Simulation summary

According to MACE-MPA-0 (machine-learned potential), TiTaGaC (P-3m1) (remark: without LO-TO splitting) has a highest phonon wavenumber at q = 0 (without LO–TO splitting) of 580 cm⁻¹. According to DFT (PBEsol), BaAg2Si2 (I4/mmm) (remark: without LO-TO splitting) has a highest phonon wavenumber at q = 0 (without LO–TO splitting) of 351 cm⁻¹. In experiments on BAs (zinc blende, F-43m), the highest zone-centre phonon is 697.7 cm⁻¹ (single crystal, Raman spectroscopy). At the r2SCAN meta-GGA level, wurtzite boron arsenide (P63mc) (remark: without LO-TO splitting) shows a highest phonon wavenumber at q = 0 (without LO–TO splitting) of 710 cm⁻¹. According to HSE06 hybrid DFT, CdMnP (P4/nmm) (remark: without LO-TO splitting) has a highest phonon wavenumber at q = 0 (without LO–TO splitting) of 297 cm⁻¹. According to r2SCAN meta-GGA, SnZn3Se3Te (R3m) (remark: without LO-TO splitting) has a highest phonon wavenumber at q = 0 (without LO–TO splitting) of 217 cm⁻¹. At the DFT (PBEsol) level, Co2PtPd (P4/mmm) (remark: without LO-TO splitting) shows a highest phonon wavenumber at q = 0 (without LO–TO splitting) of 234 cm⁻¹. At the PET-OMAD-S (machine-learned potential) level, YNi2Si2 (I4/mmm) (-2% equibiaxial strain in (110)) (remark: without LO-TO splitting) shows a highest phonon wavenumber at q = 0 (without LO–TO splitting) of 438 cm⁻¹. According to DFT (PBEsol), Co2MnNiB2 (Fmm2) ([001], [100] shear strain component = +1.5%) (remark: without LO-TO splitting) has a highest phonon wavenumber at q = 0 (without LO–TO splitting) of 562 cm⁻¹. According to PET-MAD-S 1.6 (machine-learned potential), W2TiSiC4 (P3m1) (-1% equibiaxial strain in (0001)) (remark: without LO-TO splitting) has a highest phonon wavenumber at q = 0 (without LO–TO splitting) of 770 cm⁻¹. According to BEEF-vdW, ScTeBr (C2/m) (remark: without LO-TO splitting) has a highest phonon wavenumber at q = 0 (without LO–TO splitting) of 270 cm⁻¹. According to r2SCAN+D3(BJ), ZrTiO4Br4 (C2) (remark: without LO-TO splitting) has a highest phonon wavenumber at q = 0 (without LO–TO splitting) of 955 cm⁻¹. According to DFT (PBEsol), HfFe5 (F-43m) (+1.2% axial strain in the [110] direction) (remark: without LO-TO splitting) has a highest phonon wavenumber at q = 0 (without LO–TO splitting) of 419 cm⁻¹. According to r2SCAN meta-GGA, Ni2PtPd (P4/mmm) (remark: without LO-TO splitting) has a highest phonon wavenumber at q = 0 (without LO–TO splitting) of 233 cm⁻¹. Experimentally, unstrained PbS (Fm-3m) has a highest zone-centre phonon of 65.04 cm⁻¹ (300 K, zone-centre TO phonon). According to DFT (PBEsol), galena (PbS) (Fm-3m) (+1% uniaxial strain along [110], other dimensions held) (remark: without LO-TO splitting) has a highest phonon wavenumber at q = 0 (without LO–TO splitting) of 63 cm⁻¹. At the r2SCAN meta-GGA level, MgCdSn2P2As2 (P1) (+3% strain along [100], no Poisson relaxation) (remark: without LO-TO splitting) shows a highest phonon wavenumber at q = 0 (without LO–TO splitting) of 335 cm⁻¹. At the PET-OMAD-S (machine-learned potential) level, LaInZnSn (Pmmm) (remark: without LO-TO splitting) shows a highest phonon wavenumber at q = 0 (without LO–TO splitting) of 154 cm⁻¹. According to r2SCAN meta-GGA, MnNi5 (Cmmm) (remark: without LO-TO splitting) has a highest phonon wavenumber at q = 0 (without LO–TO splitting) of 289 cm⁻¹. According to HISS, Sn2Pb2CGe3 (Pmm2) (remark: without LO-TO splitting) has a highest phonon wavenumber at q = 0 (without LO–TO splitting) of 452 cm⁻¹. According to DFT-LDA, Ti2HgCl4 (C2/m) (external pressure of 2 GPa) (remark: without LO-TO splitting) has a highest phonon wavenumber at q = 0 (without LO–TO splitting) of 428 cm⁻¹. In the lab, unstrained CdO (rocksalt, Fm-3m) shows a highest zone-centre phonon of 262 cm⁻¹ (infrared measurements). At the DFT-LDA level, CdO (Fm-3m) (-2.4% uniaxial strain along [001]) (remark: without LO-TO splitting) shows a highest phonon wavenumber at q = 0 (without LO–TO splitting) of 360 cm⁻¹. According to DFT (PBEsol), zinc sulphate (I-4) (remark: without LO-TO splitting) has a highest phonon wavenumber at q = 0 (without LO–TO splitting) of 1086 cm⁻¹. According to DFT (PBEsol), Zr2InS4 (P2/m) (remark: without LO-TO splitting) has a highest phonon wavenumber at q = 0 (without LO–TO splitting) of 343 cm⁻¹. According to r2SCAN+D3(BJ), Sr3Bi2Se4Te2 (R-3m) (on the lattice of Sr3Bi2S4Te2) (remark: without LO-TO splitting) has a highest phonon wavenumber at q = 0 (without LO–TO splitting) of 212 cm⁻¹. At the r2SCAN meta-GGA level, Zr3N2 (R-3m) (external pressure of 1.5 GPa) (remark: without LO-TO splitting) shows a highest phonon wavenumber at q = 0 (without LO–TO splitting) of 488 cm⁻¹.